First-principles data

- tetragonal ordered Ga0.5Al0.5Sb in P-4m2, no. 115, Bi atom occupying a Sb lattice site, 1 in 16: PET-OMat-S (machine-learned potential) substitutional energy 0.47 eV
- HfWN2O2 in Pc: GGA-PBEsol (remark: doubtful) one-third of the trace of the high-frequency dielectric tensor 10.46, n_avg (long-wavelength limit, mean over directions) 3.235
- NbO in Pm-3m, Sb substituting for Nb, 1 in 12: GGA-PBE (remark: doubtful: it includes the strain energy of another functional's geometry) substitutional energy 4.18 eV
- trigonal InBNSb(11-20) surface in P3m1, no. 156, 7.2 Å film: GGA-PBEsol E_vac − E_CBM 4.18 eV
- orthorhombic FePd3 in Pmmm, no. 47: MACE-MPA-0 (machine-learned potential) bulk modulus 165 GPa [experimental value: FePd3 (atomically ordered cubic (Cu3Au type), Pm-3m): bulk modulus = 183 GPa (high-pressure powder neutron diffraction)]
- MgCu2O3 in Pmmn, (100) surface, 6.0 Å film: DFT-LDA DOS near E_F (about ±0.2 eV) 0.760 states/eV per atom
- SnGe2Te3 in Cm, (010) surface, 6.4 Å film: HSE03 VBM depth below vacuum 4.79 eV
- cubic ordered AgBr0.75Cl0.25 in Pm-3m, no. 221: GGA-PBE highest phonon frequency at q = 0 for the cell used in the calculation 126.7 cm^-1, ΔH_mix relative to AgCl (Fm-3m) and AgBr (Fm-3m) 3.178 meV atom⁻¹
- In3PSbAs in Pmm2: r2SCAN+D3(BJ) formation energy from the elements -0.29 eV per atom
- HfSn3Se2S6, 2D sheet: GGA-PBE E_vac − E_CBM 5.76 eV
- alpha-Sr3P2O8 in R-3m, neutral P vacancy, 52-atom cell, from the pure elements: GGA-PBEsol formation enthalpy 12.99 eV
- delta3-molybdenum mononitride: rev-vdW-DF2 DOS near E_F (about ±0.4 eV) 0.408 states/eV per atom